InGaNAs(11-20) slab in P3m1, #156, 5.6 Å thick layer by RPBE+D3 → E_vac − E_CBM 4.33 eV
CsCl-type TaW(110) slab, 4.6 Å thick layer by PBE → specific surface energy 2.88 J m⁻²
In3P2Sb(11-20) slab in P3m1, #156, 8.7 Å thick layer by LDA → E_vac − E_CBM 4.31 eV
W3Ge2Si4(010) slab in C2/m, #12, 6.9 Å thick layer by PW91 → calculated energy band gap 0.00 eV
ordered Mg0.25Cd0.5Hg0.25Se(010) slab in Cm, #8, 4.3 Å thick layer by AM05 → E_vac − E_CBM 3.70 eV
ordered TaW0.5Mo0.5Al6 in Pmmm, #47, neutral Al vacancy (site 2 of 6), 32-atom host supercell by LAK (remark: doubtful) → DOS near E_F (about ±0.4 eV) 0.211 states/eV per atom
GaAlN2, (110) film, about 8 Å thick ({100} on the underlying cubic axes) by LDA → calculated smallest valence-to-conduction band gap at the same k-point 1.642 eV
CuBiOTe(100) slab in P4/nmm, #129, 4.1 Å thick layer by PBE → mean nearest-neighbour (NN) spacing 2.285 Å, height difference between the highest and lowest nuclei in the film 2.485 Å, minimum distance between any two atoms 2.116 Å
hexagonal zinc telluride in P6_3mc, #186 by rev-vdW-DF2 (remark: doubtful: it includes the strain energy of another functional's geometry) → formation enthalpy -0.41 eV per atom [measured: ZnTe (F-43m): formation enthalpy -28.1 kcal/mol (298 K)]
LiAg3Mg2C4O12 in P1 by SevenNet-l3i5 (machine-learned potential) → mean atomic volume 11.4 Å³/atom
ordered Ge0.5SiSn0.5C(100) slab in I-4m2, #119, 5.2 Å thick layer by PET-MAD-S 1.6 (machine-learned potential) → specific surface energy 1.55 J m⁻²
cubic perovskite cesium calcium chloride in Pm-3m, #221 by r2SCAN → calculated largest gap near E_F 6.254 eV, calculated E_LUMO − E_HOMO 6.254 eV
Si3Ge2Sn in P3m1, Bi substituting for Ge (next to 4 Si), under +1% of biaxial strain in the (0001) plane (on the ordered crystal's own axes), 1 in 8 by PBEsol → unit-cell parameter a 4.066 Å, lattice constant c 9.930 Å, average distance from the impurity site to the 4 nearest atoms 2.680 Å, relative change in volume per atom 1.217 %
ordered SnS1.5Se0.5 in P2/m, #10, Bi atom occupying a Se lattice site, 1 of 4 replaced by PBE+D3(BJ) (remark: doubtful) → total magnetization of the cell 0.259 μ_B, maximum atom-resolved spin moment 0.044 μ_B
zinc-blende ZnS, Se atom occupying a S lattice site, 1 of 16 replaced by LDA (remark: doubtful) → substitution energy 0.58 eV
GeSb2Se2Te2(10-11) slab in R-3m, #166, 10.6 Å thick layer by PBEsol → valence band maximum below the vacuum level 4.51 eV
barium iodide in Pnma, #62 by r2SCAN → mean atomic volume 43.2 Å³/atom [measured: volume 42.18 Å³/atom (diffraction)]
Ba2SrTi3O9 in Pm, Fe substituting for Ti (site 1 of 2), 1 in 6 by r2SCAN → total magnetization of the cell 3.999 μ_B, maximum atom-resolved spin moment 3.321 μ_B
Ga4As3P in P-43m, neutral As vacancy, 32-atom cell by PBE+D3 (remark: doubtful) → total magnetization of the cell 0.000 μ_B, maximum atom-resolved spin moment 0.000 μ_B
L10 CoNi(110) slab in P4/mmm, #123, 6.9 Å thick layer by PBEsol → net magnetization 1.26 μB/atom
ordered Mg0.5Hg0.25Zn0.25Te(11-20) slab in R3m, #160, 4.6 Å thick layer by RPBE (remark: doubtful: it includes the strain energy of another functional's geometry) → specific surface energy 0.16 J m⁻²
CrOBr in Pmmn, neutral Cr vacancy, 24-atom cell, from the pure elements by rev-vdW-DF2 → formation enthalpy 2.75 eV
Co2NiSi6(11-20) slab in P-3m1, #164, 7.5 Å thick layer by r2SCAN → specific surface energy 1.83 J m⁻²
ordered Ta0.5Nb0.5S0.5Se1.5 in P3m1, #156, Cl atom occupying a Se lattice site (site 2 of 6), 1 of 18 replaced by vdW-DF-C09 (remark: doubtful: it includes the strain energy of another functional's geometry) → substitution energy -1.32 eV